DFT results

GW (G0W0@PBE) gives hexagonal La2O3 in P-3m1 a calculated bandgap of 5.2 eV. Measurements on it find a band gap of 6.0 eV. SevenNet-0 (machine-learned potential) predicts that PTaO$_4$ in Cmmm has a lowest zone-center optical phonon frequency (negative if imaginary) of 15.39 cm^-1. PBE+D3(BJ) gives NbWSe4 in P-6m2 (-2.4% biaxial strain in the (0001) plane) an out-of-plane strain normal to (0001) of 0.875 %. PBE+D3(BJ) predicts that LiBiO2 in R-3m (remark: doubtful: the cell is unstable against strain in DFT) has a bulk modulus B$_0$ of 74 GPa. r²SCAN+SOC gives B1 InSb an average DOS within approximately ±0.2 eV of the Fermi level of 0.552 states/eV per atom, an avg. Fermi velocity v$_F$ of 9.549 10⁵ m/s, a G$_{VRH}$ of 21.62 GPa, a polycrystalline Young's modulus (Hill) of 57.24 GPa, an elastic constant C$_{11}$ of 113.9 GPa and an elastic constant C$_{12}$ of 24.36 GPa. In experiments on InSb (zincblende, F-43m), the shear modulus is 24.2 GPa (isotropic polycrystal average) and the Young's modulus is 61.9 GPa (isotropic polycrystal average). PBE+D3(BJ) gives HfPtS$_4$ in P2/m ((100) in-plane biaxial strain of -3.6%) an a of 5.802 angstrom, a unit cell dimension b of 3.460 angstrom, a lattice parameter c of 5.650 angstrom, a ρ of 7.354 g/cm³, a mean nearest-neighbour distance of 2.429 angstrom and a shortest S–X distance (X in the first shell) of 2.400 angstrom. DFT-PBEsol predicts that a two-dimensional crystal of WSSe (in-plane strain: -1.6%, biaxial) has an E(ε) − E(0) of 8.519 meV/atom and a mean normal membrane stress (tension positive) of -2.884 N/m. DFT (LDA) predicts that Al2O3 in R3m (+2.4% uniaxial strain along [0001]) has an E(ε) − E(0) of 5.794 meV/atom and a σ$_{uniaxial}$ (tensile > 0) of 8.802 GPa. DFT-PBE predicts that Al2GaInO6 in R3, rhombohedral (-0.8% uniaxial deformation along [0001]) has an E(ε) − E(0) of 0.634 meV/atom and a σ$_{uniaxial}$ (tensile > 0) of -2.222 GPa. MACE-MPA-0 (machine-learned potential) gives ScNbO$_4$ in Cmmm a bulk modulus B$_0$ of 173 GPa. DFT-PBE predicts that CrRuPt$_2$Cd$_2$ in R3m (remark: doubtful) has a ρ of 10.66 g/cm³, a mean nearest-neighbour distance of 2.668 angstrom, an a of 4.354 angstrom, a lattice parameter c of 21.86 angstrom and a mean bond length between the Ru site and its 10 nearest neighbours of 2.934 angstrom. DFT-PBEsol gives BaCaZr$_2$O$_6$ in Pmm2 a volume per atom of 14 Å³/atom. SevenNet-l3i5 (machine-learned potential) predicts that Pb$_2$GeSiO$_8$ in I$\bar{4}$ has an elastic constant C$_{44}$ of 17.23 GPa, a Poisson's ratio (Hill) of 0.385, a longitudinal sound velocity v$_l$ (polycrystalline) of 4.304 km/s, a shear sound speed (polycrystalline) of 1.859 km/s and a Debye temperature Θ$_D$ from the average sound velocity of 276.5 K. DFT-PBE gives a two-dimensional crystal of Sb$_2$SeTe$_2$ (in-plane strain: +2%, biaxial) (remark: doubtful) an ionization potential of 5.1 eV. optB86b-vdW predicts that Sn$_3$SiC$_4$ in P$\bar{4}$3m ((001) in-plane biaxial strain of -2.4%) has an E(ε) − E(0) of 13.91 meV/atom and an avg. in-plane stress (+ = tension) of -6.500 GPa. DFT-PBEsol gives LiAgSe in P4/nmm ((001) in-plane biaxial strain of -2%) (remark: doubtful: the k-mesh, or the interpolation on it, may be too coarse) a lattice parameter c of 6.634 angstrom, a ρ of 6.368 g/cm³, a mean nearest-neighbour distance of 2.590 angstrom, a shortest Ag–X distance (X in the first shell) of 2.701 angstrom, a longest Ag bond length in the first coordination shell of 3.028 angstrom and an out-of-plane strain normal to (001) of 1.757 %. MACE-MPA-0 (machine-learned potential) predicts that BaSrZr$_2$O$_6$ in P4/mmm has a volume per atom of 15 Å³/atom. DFT-PBE predicts that C11b TaNi$_2$ has a volume per atom of 13 Å³/atom. Experimentally, TaNi2 (I4/mmm) has a volume of 13.11 Å³/atom (diffraction). DFT (LDA) predicts that SrMgF$_4$ in Pmn2$_1$ has a hole eff. mass (directional harmonic avg.) of 1.892 m_0. DFT-PBE gives HgCd$_7$S$_6$Se$_2$ in Cm a volume per atom of 27 Å³/atom. DFT-PBEsol predicts that Ag$_2$GeO$_3$ in Cmc2$_1$ has a formation energy from the elements of -0.9 eV/atom. rigid-ion Morse (force field) predicts that GeTiO$_4$ in F$\bar{4}$3m (in the unit cell of GeSiO$_4$) has a G$_{VRH}$ of 8.78 GPa, a polycrystalline Young's modulus (Hill) of 25.95 GPa, an elastic constant C$_{11}$ of 193.1 GPa, an elastic constant C$_{12}$ of 192.6 GPa, an elastic constant C$_{44}$ of 28.23 GPa and a Poisson's ratio (Hill) of 0.478. DFT-PBEsol gives Li$_2$BiNbO$_6$ in Amm2 a volume per atom of 15 Å³/atom. DFT-PBEsol gives Ga$_2$PAs in P3m1 ((0001) in-plane biaxial strain of -3%) a volume per atom of 20 Å³/atom.